Crystal	Symmetry	Case	Method	Result	measured
cinnabar-type HgTe	-	at 3 GPa	MACE-MPA-0 (machine-learned potential)	V/N 30.1 Å³/atom	HgTe (F-43m) at ambient pressure: volume = 33.70 Å³/atom (diffraction)
ordered Sn0.5Ge0.5	Pmma	-0.8% uniaxial strain along [100]	GGA-PBEsol	V/N 28.5 Å³/atom	-
Cr1 Mn1 O4	Cmmm	-	GGA-PBE	magnetic moment 0.16 Bohr magnetons per atom	Mn0.5Cr0.5O2 (alloy, orthorhombically distorted rutile, CaCl2 type, Pnnm): saturation moment per atom = 0.107 μB
Cd2 Cl6 Zn1	P-3m1	+1.5% uniaxial strain along [11-20]	PBE+D4	me* 0.37 m0	-